Simulation summary

[DFT-r2SCAN] La2Cd6Sn3 (P-62m): volume = 26.0 Å³ per atom
[DFT-r2SCAN] Hf1 N5 Y4 (No. 87): volume = 13.9 Å³ per atom
[DFT-r2SCAN] rhombohedral Sb2Te3 (R-3m): volume = 34.2 Å³ per atom [experiment: volume 31.97 Å³/atom (302 K, diffraction)]
[DFT-HSE06] Hf1 Te4 (No. 11): volume = 37.1 Å³ per atom
[r2SCAN+rVV10] Sr3Ge2O7 (P21/c): volume = 16.1 Å³ per atom
[r2SCAN+U] As2 Ni1 O4 (No. 135): volume = 13.8 Å³ per atom
[DFT-r2SCAN] CaMgZnAs2 (P3m1): volume = 22.0 Å³ per atom
[DFT-r2SCAN] CuSeO4 (copper(II) selenate) (No. 62): volume = 12.4 Å³ per atom
[DFT-r2SCAN] Bi1 P1 Sc2 (No. 166): volume = 22.6 Å³ per atom
[r2SCAN+rVV10] Pb2ZrTiO6 (P4mm): volume = 13.6 Å³ per atom
[DFT-r2SCAN] As1 Ge1 La1 Ni2 (No. 107): volume = 17.2 Å³ per atom
[DFT-r2SCAN] Ce2Tc (I4/mmm): volume = 20.7 Å³ per atom
[DFT-r2SCAN] Na3Tl4 (R-3m): volume = 28.6 Å³ per atom
[r2SCAN+rVV10] Hg1 Mg4 S5 (No. 12): volume = 18.8 Å³ per atom
[revTPSS] Cu1 Ti1 W1 (No. 129): volume = 14.3 Å³ per atom
[DFT-r2SCAN] N2 Zr3 (No. 167): volume = 14.5 Å³ per atom
[optB86b-vdW] O1 Te1 Zr1 (No. 129): volume = 19.8 Å³ per atom
[DFT-r2SCAN] Al4 As4 Cd1 S1 (No. 1): volume = 23.1 Å³ per atom
[r2SCAN+rVV10] N1 Ta2 Zr1 (No. 129): volume = 15.3 Å³ per atom
[DFT-r2SCAN] Hf2 N2 Ni1 (No. 164): volume = 14.3 Å³ per atom
[DFT-r2SCAN] CaBiO3 (R3): volume = 14.9 Å³ per atom
[r2SCAN+U] Co1 Li4 O6 Te1 (No. 5): volume = 9.3 Å³ per atom
[r2SCAN0] C5A3 (pentacalcium trialuminate): volume = 12.6 Å³ per atom [experiment: volume 12.70 Å³/atom (diffraction)]
[DFT-r2SCAN] Dy6 Ni2 Si1 (No. 71): volume = 23.9 Å³ per atom
[DFT-r2SCAN] Cu2BeSnSe4 (I-4): volume = 21.5 Å³ per atom
[r2SCAN+rVV10] Ca3Bi2Te6 (R-3m): volume = 33.5 Å³ per atom
[DFT-r2SCAN] CIPS (CuInP2S6) (Cc): volume = 22.1 Å³ per atom
[DFT-r2SCAN] Au3 Ce1 Pt2 (No. 44): volume = 19.2 Å³ per atom
[DFT-r2SCAN] Ag1 In1 S1 Se1 (No. 24): volume = 26.2 Å³ per atom
[DFT-r2SCAN] TiPt2 (Immm): volume = 15.2 Å³ per atom
[DFT-r2SCAN] Au1 Bi8 Pt3 (No. 148): volume = 26.5 Å³ per atom
[optB86b-vdW] C6 La2 Y1 (No. 12): volume = 15.7 Å³ per atom